Calculated properties

We ran LDA (VWN) on Ga2AlN3 (space group P3m1) (+3% uniaxial strain along [11-20]) and found that its conduction-band effective mass is 0.21 mₑ. We ran DFT-LDA on orthorhombic WMo3S8 (tungsten molybdenum sulfide) (space group Pmm2, no. 25) (on the lattice of WMo3Se8) and found that its calculated energy band gap is 0.43 eV. We ran rVV10 on trigonal Pb2Si6C7Ge (space group P3m1, no. 156) (-3.6% biaxial strain in the (0001) plane, other dimensions held) and found that its electronic DOS in a window of about ±0.4 eV centered on the Fermi energy is 0.172 states/eV per atom. When trigonal Se (space group P3221) (+1.6% biaxial strain in the (0001) plane) is calculated with PBE+D3(BJ) (remark: doubtful), the εs is 22.3. In the lab, unstrained Se (hexagonal, P3121) shows a static permittivity of 8.5 (300 K). When Ti3Co3Ge2Si (space group P-6) (+4.5% shear strain between [11-20] and [1-100]) is calculated with GGA-PBE, the electronic DOS in a window of about ±0.2 eV centered on the Fermi energy is 0.766 states/eV per atom. We ran r2SCAN+rVV10 on trigonal Te (space group P3121) (at 1.5 GPa) and found that its atomic volume is 32.5 Å³/atom. As measured, Te (P3121) at ambient pressure has a volume of 33.99 Å³/atom (diffraction). When Mo2TiS6 (space group C2/m) is calculated with rev-vdW-DF2, the enthalpy of formation is -1.05 eV/atom. When monoclinic MgCdZn4O6 (magnesium cadmium zinc oxide) (space group Cm, no. 8) (-2.4% uniaxial strain along [010], other dimensions held) is calculated with GGA-PBE, the calculated energy band gap is 0.76 eV. We ran GGA-PBEsol on orthorhombic intermetallic TbAl4 (space group Imma, no. 74) and found that its magnetization M is 1.16 μB per atom. When an atomically thin sheet of VOBr is calculated with GGA-PBEsol, the nearest-neighbor distance averaged over all atoms is 2.131 Å, the vertical height h between the lowest and highest atoms is 5.242 Å, the length of lattice vector a is 3.364 Å, the cell length b is 3.836 Å and the average distance from the V site to its 4 nearest neighbors is 2.013 Å. When monoclinic NaLi2F3 (sodium lithium fluoride) (space group P2/m, no. 10) (+0.5% biaxial strain in the (010) plane) is calculated with PET-MAD-S 1.6 (machine-learned potential), the atomic volume is 9.7 Å³/atom. We ran MEAM (force field) on MnFe2Ni3 (space group Pmma) (+0.75% uniaxial strain along [001]) and found that its atomic volume is 11.6 Å³/atom. We ran GGA-PBE on orthorhombic Y9V8Fe2Ge10 (yttrium vanadium iron germanide) (space group Immm, no. 71) and found that its largest atomic spin magnetic moment is 0.050 μB. We ran GGA-PBE on orthorhombic MgCoF4 (magnesium cobalt fluoride) (space group Cmmm, no. 65) and found that its largest atomic spin magnetic moment is 2.635 μB. When tetragonal K2TaNbO6 (potassium tantalum niobium oxide) (space group P4/mmm, no. 123) is calculated with r2SCAN meta-GGA, the modulus of rigidity (Hill average) is 130.2 GPa, the isotropic Young's modulus in the Voigt–Reuss–Hill (VRH) scheme is 321.6 GPa, the total energy with respect to the Amm2 structure is 1.87 meV atom⁻¹, the νH is 0.235 and the aggregate compressional wave velocity VP is 8.033 km/s. When an atomically thin sheet of Sn2AsPCl2 is calculated with r2SCAN+SOC, the calculated smallest direct gap is 1.859 eV.